First-principles data

According to PET-OMat-S (machine-learned potential), Ge1 Pd3 Pt3 Si2 (space group P-62m, no. 189) (remark: without LO-TO splitting) has a top zone-centre optical mode of 389 cm-1.

At the Stillinger-Weber (force field) level, Cd1 Hg1 S1 Te1 (space group R3m, no. 160) (under biaxial strain of -3% in the (0001) plane) (remark: without LO-TO splitting) shows a top zone-centre optical mode of 342 cm-1.

According to PBE, VCo2Pb (space group Fm-3m) (remark: without LO-TO splitting) has a top zone-centre optical mode of 190 cm-1.

At the PBEsol level, theta-TaN (space group P-6m2) (remark: without LO-TO splitting) shows a top zone-centre optical mode of 554 cm-1.

According to PBE, Nb1 P1 (space group I4_1md, no. 109) (under biaxial strain of -4.5% in the (100) plane) (remark: without LO-TO splitting) has a top zone-centre optical mode of 410 cm-1. Measurements on unstrained Nb1 P1 (I41md) find a highest zone-centre phonon of 391 cm⁻¹ (single crystal, Raman at room temperature).

According to r2SCAN, 2H-CuAlO2 (space group P63/mmc) (remark: without LO-TO splitting) has a top zone-centre optical mode of 862 cm-1. In the lab, CuAlO2 (delafossite 3R, R-3m) shows a highest zone-centre phonon of 773 cm⁻¹ (powder, 300 K, Raman spectroscopy).

According to rigid-ion Morse (force field), rutile SnO2 (space group P42/mnm) (+1.6% uniaxial strain along [001], other dimensions held) (remark: without LO-TO splitting) has a top zone-centre optical mode of 842 cm-1. When unstrained SnO2 (rutile, P42/mnm) is measured, the highest zone-centre phonon is 777 cm⁻¹ (single crystal, B2g mode).

At the PET-OMAD-S (machine-learned potential) level, Al2 N1 P1 (space group P3m1, no. 156) (remark: without LO-TO splitting) shows a top zone-centre optical mode of 749 cm-1.